Formula; Space group; Theory; Formation energy [eV/atom]; measured
Mg3Pt; P6_3/mmc; r2SCAN meta-GGA; -0.60; Mg3Pt (P63cm): formation enthalpy = -215.6 kJ/mol, or -0.5586 eV/atom (powder, 298 K, solution calorimetry)
K5Fe2P4; C2; r2SCAN meta-GGA; -0.43; -
Na2LiAs; F-43m; r²SCAN+rVV10; -0.58; -
InAlS2; I4/mcm; r²SCAN+rVV10; -1.01; -
Hf4NiSi4; C2/m; r2SCAN meta-GGA; -0.88; -
KRa2IO6; R-3; r2SCAN meta-GGA; -1.90; -
CsAgS3; C2/c; r²SCAN+rVV10; -0.55; -
TlMgScF6; F-43m; r²SCAN0; -3.68; -
RbLiHfF6; F-43m; r2SCAN meta-GGA; -3.66; -
Li2Pd; Fm-3m; r2SCAN meta-GGA; -0.07; -
Tl2AlCrF6; I4/mmm; r²SCANh; -2.69; -
SrNi6; P-31m; DFT (PBEsol); 0.13; -
pyrite-type ZnSe2; Pa-3; r2SCAN meta-GGA; -0.43; -
CsBrO3; R3m; r2SCAN meta-GGA; -0.69; formation enthalpy = -376 kJ/mol (hexagonal)
CsCuFeF6; C2/m; r²SCAN+U; -2.52; -
Ta4Ni3Zn; Fm-3m; r2SCAN meta-GGA; 0.52; -